DFT results

We ran PET-MAD-S 1.6 (machine-learned potential) on MoTi3Si3Ge [No. 6] ((001) plane strained biaxially by +2%) and found that its atomic volume is 15.5 Å³/atom.
When LuLaNa2S4 [No. 12] is calculated with MACE-MPA-0 (machine-learned potential), the atomic volume is 24.0 Å³/atom.
When GaSc2YN4 [No. 166] is calculated with TPSS, the atomic volume is 11.8 Å³/atom.
When AlScY2O6 [No. 187] (at 1.5 gigapascals) is calculated with DFT (PBE), the atomic volume is 12.8 Å³/atom.
We ran DFT (PBE) on CaSrO2 [No. 166] (at 6 gigapascals) and found that its atomic volume is 14.9 Å³/atom.
We ran MACE-MPA-0 (machine-learned potential) on K3Br2I [I4/mmm] and found that its atomic volume is 40.9 Å³/atom.
When Al2Zr5C3 [No. 166] is calculated with DFT (PBE), the atomic volume is 16.6 Å³/atom.
We ran DFT (PBEsol) on Sc2InAl3Mg3O12 [Cm] (+1.5% biaxial strain in the (001) plane) and found that its atomic volume is 11.1 Å³/atom.
We ran PET-OMat-S+D3(BJ) (machine-learned potential) on Mo4SSe3Te4 [No. 156] ((0001) plane strained biaxially by -1.6%) and found that its atomic volume is 21.1 Å³/atom.
When ideal β-cristobalite silicon(IV) oxide (at 3 gigapascals) is calculated with non-SCC DFTB (tight binding), the atomic volume is 15.9 Å³/atom. In the lab, SiO2 (Fd-3m) at ambient pressure shows a volume of 15.04 Å³/atom (diffraction).
We ran MEAM (force field) on CoFe2Mn [No. 12] (uniaxial strain ∥ [100]: -1.2%) and found that its atomic volume is 11.6 Å³/atom.
We ran DFT (LDA) on GeYSbS4 [I-4m2] (at 3 GPa) and found that its atomic volume is 21.2 Å³/atom.